* Cr-Ir compound CrIr3 (Pm-3m, cubic), +1.5% uniaxial deformation along [111]: DFT-LDA atomic volume 13.4 Å³/atom
* sodium copper vanadium telluride NaCu2VTe4 (P-42m, tetragonal): HSE06 hybrid DFT atomic volume 33.7 Å³/atom
* Ge3SiC2 (Cm, monoclinic): r2SCAN meta-GGA atomic volume 14.8 Å³/atom
* YOBr (R-3m, rhombohedral): r²SCAN+rVV10 atomic volume 20.8 Å³/atom
* Mo-Pd compound MoPd4 (I4/mmm, tetragonal): PET-MAD-S 1.6 (machine-learned potential) atomic volume 14.9 Å³/atom
* Co-Pd compound Co7Pd (Imm2, orthorhombic): DFT (PBEsol) atomic volume 11.0 Å³/atom
* Zr2Hf2Se7Te (Cm, monoclinic), +1% uniaxial deformation along [001]: rVV10 atomic volume 26.8 Å³/atom
* LaScNb2Si2 (Ima2): r2SCAN meta-GGA atomic volume 21.1 Å³/atom
* Cd3ZnTe2Se2 (Pm), P1 order with 58% unlike pairs: DFT (PBEsol) atomic volume 29.5 Å³/atom
* barium aluminum oxide Ba2Al2O5 (P4/mmm, tetragonal): r2SCAN meta-GGA atomic volume 13.3 Å³/atom
* calcium bismuth zirconium oxide CaBi2ZrO6 (R3, rhombohedral), under an applied pressure of 8 GPa: DFT (PBEsol) atomic volume 13.7 Å³/atom
* tantalum nickel germanide TaNiGe (P-62m, hexagonal): DFT (PBEsol) atomic volume 14.0 Å³/atom
* L12 Ni3Pt (Pm-3m, cubic), +3% uniaxial deformation along [110]: optPBE-vdW atomic volume 12.5 Å³/atom
* Fe-Co-Pt compound Fe2Co7Pt3 (Cm, monoclinic), (001) plane strained biaxially by -1%: EAM (force field) atomic volume 11.7 Å³/atom
* La5Y3Sb8 (R-3m), +0.75% biaxial strain in the (0001) plane: HSE06 hybrid DFT atomic volume 33.1 Å³/atom
* Bi2LaGaO6 (R3): DFT (PBEsol) atomic volume 14.6 Å³/atom
* FeCaSi2O6 (C2/c, monoclinic), NSP calculation: DFT (PBEsol) atomic volume 10.5 Å³/atom [expt.: FeCaSi2O6 (C2/c): volume = 11.35 Å³/atom (diffraction)]
* strontium zirconium antimonide SrZrSb (I4/mmm, tetragonal), (001) plane strained biaxially by +2.4%: TM atomic volume 29.7 Å³/atom
* indium lanthanum arsenide In3LaAs2 (P-3m1, trigonal): PET-MAD-S 1.6 (machine-learned potential) atomic volume 24.7 Å³/atom
* titanium molybdenum carbide Ti3MoC4 (I4/mmm, tetragonal): DFT (PBEsol) atomic volume 9.9 Å³/atom
* SrBiO3 (P21/c): DFT (PBEsol) atomic volume 15.4 Å³/atom [expt.: volume = 15.38 Å³/atom (diffraction)]
* gadolinium ruthenium germanide Gd2Ru4Ge5 (Cmcm, orthorhombic): PBE+U atomic volume 19.4 Å³/atom
* Nb-Ni compound Nb4Ni3 (P6/mmm, hexagonal): DFT (PBEsol) atomic volume 14.3 Å³/atom
* In2Cu2SSe3 (P1, triclinic): PET-OMat-S+D3(BJ) (machine-learned potential) atomic volume 23.4 Å³/atom